Formula  Symmetry  Case  Theory  Remark  Result  expt.
Ba3Ca3Sr2Ta4O18  P-6  -  MACE-MPA-0 (machine-learned potential)  doubtful: the cell and its end members may not have kept one structure  alloy formation enthalpy from the P63/m parent compounds Ba3SrTa2O9 and Ca3SrTa2O9 33.52 meV per atom  -
TiSe  P63/mmc  -1% uniaxial strain along [0001]  PET-OMAD-S (machine-learned potential)  without LO-TO splitting  highest Γ-point phonon frequency 287 1/cm  -
MgZn3S3Se  R3m  on the lattice of CdZn3S3Se  HSE06  -  computed band-gap energy 3.11 eV  -
Ag2CaSrCl6  R3  -  r²SCAN  -  ε_s 7.6  -
BaO6PtSe  P312  constrained to the BaPtTeO6 lattice  DD-r2SCANH  -  computed band-gap energy 4.09 eV  -
AuBaPb3  I4mm  -  PET-OMat-S (machine-learned potential)  doubtful: it relaxed to a cell whose proportions differ from the given one's by over 8%  C44 6.66 GPa; Poisson's ratio (Voigt–Reuss–Hill average) 0.420; longitudinal sound velocity v_l (polycrystalline) 2.186 km s⁻¹; S-wave velocity of the polycrystalline material 0.809 km s⁻¹; elastic Debye temperature θ_D 85.13 K  -
Ag2BaSb2Sr  P-3m1  -  OFR2  -  computed band-gap energy 0.20 eV  -
TaNbNi  Ima2  -  PBEsol  -  DOS within ~0.2 eV of E_F 1.095 states/eV per atom; shear modulus (VRH average) 76.24 GPa; Hill Young's modulus E_H 205.1 GPa; direction-averaged ω_p 3.827 eV; (ρλ)_avg over directions 9.685 10⁻¹⁶ Ω m²; Poisson's ratio (Voigt–Reuss–Hill average) 0.345  -
AlCuTi2  Pmmm  -  HSE12  -  computed band-gap energy 0.00 eV  -
Hf2Si  P63/mmc  -  LDA  -  cell volume per atom 17.4 Å³/atom  -
rock-salt CZr  -  (110) biaxial strain, ε = +1.5%  PET-OMAD-S (machine-learned potential)  -  lowest q = 0 optical phonon frequency ν_opt (minus sign if imaginary) 369.1 1/cm  -
LiO  P42/mnm  -  HSE06  -  cell volume per atom 9.7 Å³/atom  LiO (P63/mmc): volume = 8.37 Å³/atom (diffraction)
MgTe  F-43m  uniaxial [001] strain of +1.6%  r²SCAN  -  mass density 3.730 g/cc; average nearest-neighbor distance ⟨d_NN⟩ 2.801 Å; shortest Te–X distance (X in the first shell) 2.801 Å; longest Te bond length in the first coordination shell 2.801 Å; strain averaged over the two transverse directions -0.653 %  unstrained MgTe (phase not stated): density = 3.86 g/cm³
Hf2OTi2  P4/mmm  -  HSEsol  -  cell volume per atom 15.7 Å³/atom  -
HfK2MgTe4  I-42m  -  PBEsol  -  ε_s 9.8  -
In4P4SeZn  R3m  -  HSE06  -  heat of formation -0.43 eV per atom  -
CoI6Pb2  C2/m  -  PBEsol+SOC  -  net spin moment 0.33 μB per atom  -
B2BaCPt2  I4/mmm  -  PET-OMat-S (machine-learned potential)  -  shear modulus (VRH average) 51.34 GPa; Hill Young's modulus E_H 139.0 GPa; C11 188.8 GPa; C12 162.4 GPa; C13 110.7 GPa; C33 288.7 GPa  -
CrNiV4  P4/mmm  -  SCAN+rVV10  -  DOS within ~0.2 eV of E_F 1.158 states/eV per atom  -
Cd2Pb4SnTe7  R3m  -  MACE-MPA-0 (machine-learned potential)  -  shear modulus (VRH average) 14.67 GPa; Hill Young's modulus E_H 39.18 GPa; C11 56.96 GPa; C12 32.38 GPa; C13 29.84 GPa; C33 59.67 GPa  -
Mg6O8Ti  Fm-3m  uniaxially strained by +1.5% along [001], zero transverse strain  SevenNet-0 (machine-learned potential)  -  lowest q = 0 optical phonon frequency ν_opt (minus sign if imaginary) 149.7 1/cm  -
CoNbTi4  P4/mmm  -  PBEsol  -  C13 129.2 GPa; C33 155.1 GPa; C44 49.11 GPa; largest atomic spin magnetic moment 0.323 Bohr magnetons; Poisson's ratio (Voigt–Reuss–Hill average) 0.381; longitudinal sound velocity v_l (polycrystalline) 5.624 km s⁻¹  -
AsCu3S4  P-43m  (001) biaxial strain, ε = +2.4%  revTPSS  -  computed band-gap energy 0.00 eV  unstrained AsCu3S4 (Pmn21): band gap = 1.36 eV
Sr2Ag2Al  Immm  -  MACE-MPA-0 (machine-learned potential)  -  shear modulus (VRH average) 18.40 GPa; Hill Young's modulus E_H 46.69 GPa; Poisson's ratio (Voigt–Reuss–Hill average) 0.269; longitudinal sound velocity v_l (polycrystalline) 3.412 km s⁻¹; S-wave velocity of the polycrystalline material 1.919 km s⁻¹; elastic Debye temperature θ_D 209.9 K  -
SnTa3  Pm-3n  (001) biaxial strain, ε = -2.4%  r²SCAN  -  cell volume per atom 18.0 Å³/atom  unstrained SnTa3 (Pm-3n): volume = 18.36 Å³/atom (diffraction)
V3Si2  P4/mbm  -  PET-MAD-S 1.6 (machine-learned potential)  -  C44 127.4 GPa; Poisson's ratio (Voigt–Reuss–Hill average) 0.228; longitudinal sound velocity v_l (polycrystalline) 7.913 km s⁻¹; S-wave velocity of the polycrystalline material 4.697 km s⁻¹; elastic Debye temperature θ_D 658.2 K  -
GeNiTi  Pnma  (001) biaxial strain, ε = -1.5%  AM05  -  strain-induced change in total energy 6.079 meV per atom; average in-plane stress (tensile positive) -4.835 GPa  -
O6PbSiTe  P312  constrained to the PbGeTeO6 lattice  LDA  -  computed band-gap energy 1.93 eV  -
AlPd2Y  P63/mmc  under 9 GPa  PBEsol  -  cell volume per atom 17.1 Å³/atom  -
In4AlPSb4  R3m  -  AM05  -  heat of formation -0.06 eV per atom  -
ScInN2  P3m1  -4.5% uniaxial strain along [1-100], other dimensions held  r²SCAN  -  average nearest-neighbor distance ⟨d_NN⟩ 2.088 Å; shortest In–X distance (X in the first shell) 2.123 Å; longest In bond length in the first coordination shell 2.155 Å  -
CrSb8W3  P422  -  LDA  not the ground state; doubtful: it includes the strain energy of another functional's geometry  alloy formation enthalpy from the I4/mcm parent compounds CrSb2 and WSb2 -10.84 meV per atom  -